Calculated properties

compound & symmetry & system & functional & remark & result & measured \\
\hline
TiFeN & No. 129 & spins parallel & DFT (PBEsol) & - & unit cell dimension a 2.931 Å; cell length c 7.008 Å; crystal density 6.494 g cm⁻³; mean nearest-neighbour distance 1.976 Å & - \\
As₂Se₃ & No. 12 & -2% uniaxial strain along [010] & HSE06+D3 & - & unit cell dimension a 13.83 Å; b lattice parameter 3.631 Å; cell length c 9.598 Å; crystal density 5.343 g cm⁻³; mean nearest-neighbour distance 2.450 Å; shortest center-to-vertex distance in the Se coordination polyhedron 2.403 Å & As2Se3 (C2/m): a = 13.37, b = 3.73, c = 9.31 Å (powder, diffraction, on the paper's own axes); unstrained As2Se3 (amorphous): density = 4.65 g/cm³ \\
NbW2S5Te & Cm & - & r2SCAN+D3(BJ) & - & unit cell dimension a 12.73 Å; b lattice parameter 3.296 Å; cell length c 9.969 Å; crystal density 7.006 g cm⁻³; mean nearest-neighbour distance 2.444 Å; conventional unit cell angle β 122.0 deg & - \\
Ti4FeAu3 & P4/mmm & +1.5% biaxial strain in the (110) plane & DFT (r2SCAN) & - & unit cell dimension a 2.903 Å; cell length c 15.13 Å; crystal density 10.92 g cm⁻³; mean nearest-neighbour distance 2.724 Å; shortest center-to-vertex distance in the Fe coordination polyhedron 2.519 Å; distance from Fe to its farthest first-shell neighbor 2.575 Å & - \\
AcCuTeO₆ & No. 149 & - & DFT (r2SCAN) & - & unit cell dimension a 5.173 Å; cell length c 5.401 Å; crystal density 6.821 g cm⁻³; mean nearest-neighbour distance 1.999 Å & - \\
Sb₂Ga₂S₅Se & No. 5 & - & DFT (r2SCAN) & doubtful & unit cell dimension a 11.07 Å & - \\
SbGaO₃ & No. 8 & - & DFT (r2SCAN) & - & unit cell dimension a 5.347 Å; b lattice parameter 5.282 Å; cell length c 4.647 Å; crystal density 6.075 g cm⁻³; mean nearest-neighbour distance 1.918 Å; conventional unit cell angle β 94.08 deg & - \\
NiAs-type BaO & - & at 12 GPa & hybrid DFT (HSE06) & - & unit cell dimension a 3.616 Å; cell length c 6.365 Å; crystal density 7.064 g cm⁻³; mean nearest-neighbour distance 2.625 Å; shortest center-to-vertex distance in the Ba coordination polyhedron 2.625 Å; distance from Ba to its farthest first-shell neighbor 2.625 Å & BaO (halite, Fm-3m) at ambient pressure: density = 6.09 g/cm³ (calculated from molar volume) \\
BaAg₂GeSe₃S & No. 8 & -1.5% biaxial strain in the (010) plane & DFT (r2SCAN) & - & unit cell dimension a 8.231 Å; b lattice parameter 10.17 Å; cell length c 6.372 Å; crystal density 5.626 g cm⁻³; mean nearest-neighbour distance 2.502 Å; shortest center-to-vertex distance in the Ag coordination polyhedron 2.618 Å & - \\
RuRhCo2Al4 & I4/mmm & +0.75% biaxial strain in the (001) plane & DFT (r2SCAN) & - & unit cell dimension a 4.153 Å; cell length c 11.52 Å; crystal density 7.185 g cm⁻³; mean nearest-neighbour distance 2.513 Å; shortest center-to-vertex distance in the Ru coordination polyhedron 2.552 Å; distance from Ru to its farthest first-shell neighbor 2.552 Å & - \\
V₂PdAuS₄ & No. 149 & +1% uniaxial strain along [0001] & DFT (r2SCAN) & - & unit cell dimension a 5.468 Å; cell length c 15.20 Å; crystal density 6.752 g cm⁻³; mean nearest-neighbour distance 2.331 Å; shortest center-to-vertex distance in the V coordination polyhedron 2.330 Å; distance from V to its farthest first-shell neighbor 2.344 Å & - \\
Co₂B & No. 140 & -0.5% uniaxial strain along [110] & DFT (PBEsol) & - & unit cell dimension a 4.894 Å; cell length c 4.191 Å; crystal density 8.515 g cm⁻³; mean nearest-neighbour distance 2.100 Å; shortest center-to-vertex distance in the Co coordination polyhedron 2.099 Å; distance from Co to its farthest first-shell neighbor 2.657 Å & unstrained Co2B (I4/mcm): density = 8100 kg/m³; unstrained Co2B (tetragonal I4/mcm): a = 4.997, c = 4.213 Å (0 K) \\
MnPtFeSn & F-43m & at 4 GPa & DFT (PBEsol) & - & unit cell dimension a 6.111 Å; crystal density 12.36 g cm⁻³; mean nearest-neighbour distance 2.646 Å; mean distance between the iron site and the 8 closest atoms 2.646 Å & - \\
SrSi2-type BaSi₂ & - & at 3 GPa & hybrid DFT (HSE06) & - & unit cell dimension a 6.607 Å; crystal density 4.455 g cm⁻³; mean nearest-neighbour distance 2.712 Å; shortest center-to-vertex distance in the Ba coordination polyhedron 3.324 Å; distance from Ba to its farthest first-shell neighbor 3.357 Å; ΔV/V0 -4.557 % & BaSi2 (cubic SrSi2 type, P4332) at ambient pressure: a = 6.715 Å (metastable phase); BaSi2 (orthorhombic BaSi2 type, Pnma) at ambient pressure: density = 3.68 g/cm³ \\
Hf₆MnAsP & No. 174 & no spin & DFT (PBEsol) & - & unit cell dimension a 7.298 Å; cell length c 3.477 Å; crystal density 12.76 g cm⁻³; mean nearest-neighbour distance 2.656 Å & - \\
Ti₇Mn₂ & No. 12 & -0.8% biaxial strain in the (001) plane & DFT (r2SCAN) & - & unit cell dimension a 9.995 Å; b lattice parameter 3.016 Å; cell length c 9.652 Å; crystal density 5.367 g cm⁻³; mean nearest-neighbour distance 2.516 Å; shortest center-to-vertex distance in the Ti coordination polyhedron 2.457 Å & - \\